Computed values

1. chalcopyrite magnesium silicon phosphide, Rh replacing Mg, 1 in 16: DFT-PBEsol net spin magnetization integrated over the cell 1 Bohr magnetons, maximum local spin moment 0.317 Bohr magnetons
2. Ag2GaAl6 in C2/m: PET-MAD-S 1.6 (machine-learned potential) (remark: doubtful) V/N 16.2 A^3/atom
3. trigonal NaLi2LaP2 in P-3m1, No. 164: PET-OMat-S+D3(BJ) (machine-learned potential) V/N 18.1 A^3/atom
4. Ta3WMo2 in Cmmm: r²SCAN+SOC V/N 16.7 A^3/atom
5. Ir2Si in Pnma, (100) surface, 13.1 Å film: HSEsol work function Φ 5.01 eV
6. orthorhombic Ba2In5Al3 in C222, No. 21, Sn replacing Al (5-fold site), 1 in 9: DFT-PBEsol DOS near EF (about ±0.4 eV) 0.319 states/eV per atom
7. Al2Cu, (010)-oriented film, about 8 Å thick ({110} on the underlying cubic axes), with Ru for the outermost Cu: MS-B86bl work function Φ 4.23 eV
8. Sr7H12Br2 in P-6, neutral Br vacancy (23-fold site), 63-atom cell: DD-r²SCANH calculated largest gap near EF 2.897 eV, calculated HOMO-LUMO energy gap ΔEHL 1.935 eV, net spin magnetization integrated over the cell 1 Bohr magnetons, maximum local spin moment 0.012 Bohr magnetons
9. orthorhombic indium monosulfide in Pnnm, No. 58, Ni replacing S, 1 in 16: DFT-HSE06 ΔE_sub 2.54 eV
10. rutile magnesium fluoride, O replacing F, 6.25% O: DFT-r2SCAN (remark: doubtful) calculated largest gap near EF 4.530 eV; vs experiment: undoped MgF2 (P42/mnm): band gap = 12.4 eV (reflectance)
11. orthorhombic zinc tin nitride(010) surface in Pna2_1, No. 33, 10.1 Å film: LAK (remark: doubtful: it includes the strain energy of another functional's geometry) specific surface energy 1.62 J m-2
12. tetragonal TiMnAl2 in P4/mmm, No. 123, neutral C interstitial, 32-atom cell, from the pure elements: MACE-MPA-0 (machine-learned potential) ΔEf -0.44 eV
13. Ru4Ga in I4/m: DFT-r2SCAN DOS near EF (about ±0.4 eV) 1.146 states/eV per atom
14. tetragonal CrTi3C2N2 in P4mm, No. 99, P replacing C (next to 1 Cr and 5 Ti), 1 in 8: DFT-PBEsol DOS near EF (about ±0.4 eV) 0.333 states/eV per atom, near-EF spin polarization 3.93 %, net spin magnetization integrated over the cell 0.146 Bohr magnetons, maximum local spin moment 1.980 Bohr magnetons
15. hexagonal Nb3Te4 in P6_3/m, No. 176, Sn replacing Nb, 1 in 12: DFT-HSE06 ΔE_sub 2.51 eV
16. ZnV2O4 in I41/amd: DFT-HSE06 DOS near EF (about ±0.4 eV) 0.001 states/eV per atom, maximum local spin moment 1.621 Bohr magnetons; vs experiment: ordered moment = 0.65 μB (for V, 1.8 K, neutron powder diffraction)